Simulation summary

Compound	Symmetry	Case	experiment	Functional	Calculated electronic band gap [eV]
Ga<sub>3</sub>NbO<sub>14</sub>Ra<sub>3</sub>Si<sub>2</sub>	P1	-	-	r²SCAN	3.48
CsAu	Pm-3m	-	optical gap = 2.6 eV (optical absorption)	r2SCAN+rVV10	1.19
Cs<sub>2</sub>O<sub>7</sub>U<sub>2</sub>	C2/m	-	-	r²SCAN	1.93
Ge<sub>2</sub>I<sub>2</sub>Te	R-3m	-	-	r2SCAN+rVV10	1.28
AgAl<sub>5</sub>S<sub>8</sub>	F-43m	-	-	TASK	2.77
LaN<sub>2</sub>OTa	C2	-	LaN2OTa (perovskite): optical gap = 2.0 eV (powder, 298 K, diffuse reflectance onset)	HSE	1.92
BeNa<sub>2</sub>O<sub>4</sub>Ti	I-4	-	-	r²SCAN	5.23
Cs2Ag3BH4	R3m	-	-	r2SCAN+rVV10	0.00
LiO<sub>6</sub>VW	R3	-	-	HSE	3.81
O<sub>13</sub>Rb<sub>2</sub>W<sub>4</sub>	P6	treated as non-magnetic	-	r²SCAN	2.64
HgS<sub>4</sub>SiSr	Ama2	-	-	HSE	3.00
TiTaN3	R3c	-	-	HSE	2.14
Mg2SnCl6	P-31m	-	-	HSE	4.06
Ge<sub>3</sub>Na<sub>3</sub>Ni	Cmcm	-	-	LDA	0.00
CaO<sub>6</sub>Pb<sub>2</sub>Te	R-3	-	-	r2SCAN+rVV10	3.54
γ-FeLiO<sub>2</sub>	I4<sub>1</sub>/amd	-	-	r2SCAN+U	2.51